How well do first-principles methods describe K4MnAs2S8 (P2/c)?

Volume. Calculations give 26.16 Å³/atom with r2SCAN+rVV10. Measurements give 26.67 Å³/atom (293 K, diffraction).